Simulation summary

Compound, Space group, Case, experiment, Method, Remark, Cell volume per atom [A^3/atom]
CsCl-type ZrRu, -, -, volume = 17.16 Å³/atom (diffraction), PET-OMAD-S (machine-learned potential), -, 16.8
NaPbAs, P4/nmm, -, -, SevenNet-0 (machine-learned potential), doubtful: it relaxed to a cell whose proportions differ from the given one's by over 8%, 28.7
InGa7Se7S, P3m1, -, -, PET-OMAD-S+D3(BJ) (machine-learned potential), -, 23.1
Ta2NbC3, P-6, -, -, DFT (PBE), -, 12.2
ZrTi6PtSi8, Pm, external pressure of 2.5 GPa, -, DFT (PBEsol), -, 14.6
In3PAsBi, Imm2, -, -, DFT-LDA, -, 29.4
SrI2 (strontium iodide), Fm-3m, -, SrI2 (Pbca): volume = 41.18 Å³/atom (diffraction), DFT (PBE), -, 43.4
Si5Ge2CSn2, Imm2, external pressure of 3 GPa, -, PET-MAD-S 1.6 (machine-learned potential), -, 20.2
ordered NiGe0.125Si0.875, Pm, -, -, SevenNet-0 (machine-learned potential), -, 12.4
In2CO, Imma, -, -, DFT (PBE), -, 13.9
ordered Sc0.5Al0.5N, P3m1, -, -, MACE-MPA-0 (machine-learned potential), -, 12.4
MgCd5O6, Cm, -, -, MACE-MPA-0 (machine-learned potential), -, 16.1
WGe2 (tungsten digermanide), I4/mmm, -, -, DFT (PBE), -, 15.6
ordered MgS0.5Se0.5, P3m1, -, -, PET-MAD-S 1.6 (machine-learned potential), -, 24.5
Ho3Gd2Mn15, R-3m, -, -, PBE+U, -, 17.4
InGa2BN4, P3m1, -, -, PET-MAD-S 1.6 (machine-learned potential), -, 11.0
In8Te2Se3S3, P3m1, -, -, PET-OMat-S+D3(BJ) (machine-learned potential), -, 29.5
ordered WGe0.5Si1.5, Cm, [001] axis strained uniaxially by -1%, -, DFT (PBEsol), -, 13.7
Ti2AlN MAX phase, -, (10-10) in-plane biaxial strain of -1%, -, SevenNet-0 (machine-learned potential), -, 13.2
LiVO2, P4/mmm, -, -, CHGNet 0.3.0 (machine-learned potential), not the ground state, 8.9
HfTi3Si4, Pm, -, -, DFT-LDA, -, 14.8
SnHfSi2O8, Imm2, +1.6% biaxial strain in the (001) plane, -, DFT (PBEsol), -, 10.3
ZrWTi2C4, R-3m, (0001) in-plane biaxial strain of -1.5%, -, DFT (r2SCAN), -, 10.7
InGa2N3, P3m1, (0001) in-plane biaxial strain of +1%, -, PET-OMAD-S+D3(BJ) (machine-learned potential), -, 12.7
Ti3N2O3, Cm, (010) in-plane biaxial strain of +0.5%, -, PET-OMAD-S (machine-learned potential), -, 11.3
D022 tantalum trialuminide, I4/mmm, -, "volume = 15.75 Å³/atom (293 K, diffraction)", DFT (PBE), -, 16.0
cubic perovskite CaHfO3, Pm-3m, -, -, rSCAN, -, 13.6
Ca6MgTl, R-3m, (0001) in-plane biaxial strain of -3%, -, DFT (r2SCAN), -, 32.8
ordered Ge1.5Si1.5N4, R-3m, (0001) in-plane biaxial strain of +1.5%, -, PBE+D3(BJ), -, 9.4
In5AlSb6, P-4m2, external pressure of 6 GPa, -, DFT (PBEsol), -, 30.3
HfZrTi2Nb2N6, P3m1, (0001) in-plane biaxial strain of -1.2%, -, MACE-MPA-0 (machine-learned potential), -, 10.7
LiLa4CoO8, Cmmm, -, -, PBE+U, -, 13.2